Cl1 Cs1 I1 Rb1 [R3m, no. 160], (112̄0) facet, 7.7 Å thick layer by PBEsol => E_vac − E_CBM 1.71 eV
rutile GeO2 [P42/mnm], (101) surface, 7.3 Å film by PBEsol => E_vac − E_CBM 5.59 eV
antifluorite Rb₂Se [Fm3̄m, no. 225], (110) facet, 5.7 Å thick layer by r2SCAN => E_vac − E_CBM 1.20 eV
Al1 B1 N2 [P3m1, no. 156], (112̄0) facet, 4.3 Å thick layer by TPSS => E_vac − E_CBM 2.82 eV
Pb5SSe2Te2 [R3m], (11-20) surface, 8.8 Å film by PBEsol => E_vac − E_CBM 3.78 eV
Ga2 S1 Se1 [P3m1, no. 156], sheet, 2-layer-thick film by PBE+D3 => E_vac − E_CBM 3.92 eV
zinc-blende CdTe, (110) facet, 11.4 Å thick layer by LDA => E_vac − E_CBM 4.14 eV; vs measured: CdTe (F-43m): electron affinity 4.28 eV
Be1 Se2 Zn1 [P3m1, no. 156], (112̄0) facet, 7.7 Å thick layer by PBE => E_vac − E_CBM 3.27 eV
Al1 Ga2 In3 P6 [C2, no. 5], (100) facet, 6.0 Å thick layer by PBE => E_vac − E_CBM 4.65 eV
zinc-blende InP [F4̄3m, no. 216], (110) facet, 10.3 Å thick layer by LDA => E_vac − E_CBM 4.41 eV; vs measured: electron affinity 4.4 eV ((110) face, derived from the photoelectric threshold)
B1 PbS, (110) facet, 10.6 Å thick layer by PBE => E_vac − E_CBM 4.25 eV; vs measured: PbS (Fm-3m): electron affinity 4.6 eV (300 K)
LiI [Fm-3m], (001) surface, 8.9 Å film by HSE06@PBE => E_vac − E_CBM 1.42 eV; vs measured: LiI (Fm-3m): electron affinity 1.4 eV
zinc-blende ZnSe [F4̄3m, no. 216], (110) facet, 15.9 Å thick layer by HSE06@PBE => E_vac − E_CBM 3.69 eV; vs measured: electron affinity 4.12 eV ((110) face, photoemission ionisation energy minus band gap)
Y2GeI2 [R-3m], sheet, 3 layers by LDA => E_vac − E_CBM 4.67 eV
O6 Pb2 Ti1 Zr1 [Amm2, no. 38], (010) facet, 16.0 Å thick layer by PBEsol => E_vac − E_CBM 3.10 eV
BaCaF4 [R-3m], (11-20) surface, 4.1 Å film by PBEsol => E_vac − E_CBM 0.99 eV
Ga1 In1 S3 [C2/m, no. 12], (110) facet, 11.0 Å thick layer by PBEsol => E_vac − E_CBM 5.33 eV
Ge1 N4 Si2 [P2₁/m, no. 11], (010) facet, 7.4 Å thick layer by HSE06@PBE => E_vac − E_CBM 4.49 eV
α-GeSe, sheet, 2-layer-thick film by PBE0@PBE => E_vac − E_CBM 3.01 eV; vs measured: GeSe (Pnma): electron affinity 4.27 eV (ionisation energy less the band gap)
LiCl [P63mc], (10-10) surface, 10.2 Å film by HSE06 => E_vac − E_CBM 1.44 eV
Bi1 Sb1 Te3, sheet by RPBE => E_vac − E_CBM 4.31 eV
MgGeN2 [P3m1], (11-20) surface, 6.4 Å film by PBEsol => E_vac − E_CBM 4.04 eV
Al1 O3 Sc1 [R3c, no. 161], (112̄0) facet, 7.6 Å thick layer by PBEsol => E_vac − E_CBM 2.88 eV
rock-salt SnTe [Fm3̄m, no. 225], (001) facet, 9.4 Å thick layer by HSE06 => E_vac − E_CBM 3.73 eV; vs measured: SnTe (Fm-3m): electron affinity 4.2 eV (8e+20 carriers per cm³, from Al-Al2O3-SnTe junction, tunnelling)
MgZn3O4 [Amm2], (010) surface, 11.9 Å film by HSE06@PBE => E_vac − E_CBM 6.11 eV
Cd1 Hg1 Te3 Zn1 [Imm2, no. 44], (010) facet, 9.2 Å thick layer by PBE => E_vac − E_CBM 4.07 eV
TaNbO5 [Cm], (010) surface, 7.7 Å film by PBEsol => E_vac − E_CBM 4.01 eV
Ga1 In1 O4 Zn1 [R3m, no. 160], (112̄0) facet, 8.3 Å thick layer by vdW-DF2 => E_vac − E_CBM 4.92 eV
GeSi2C2Sn [P3m1], (11-20) surface, 3.5 Å film by PBEsol => E_vac − E_CBM 4.18 eV
4H-SiC, (101̄0) facet, hydrogen-terminated film, 10.7 Å thick by PBEsol => E_vac − E_CBM 2.52 eV
S1 Se1 Zr1 [P3̄m1, no. 164], sheet, 3-layer-thick film by PBE+D3(BJ) (remark: doubtful) => E_vac − E_CBM 5.71 eV
Ba1 O2 Sr1 [P4/mmm, no. 123], (110) facet, 8.0 Å thick layer by PBEsol => E_vac − E_CBM 1.13 eV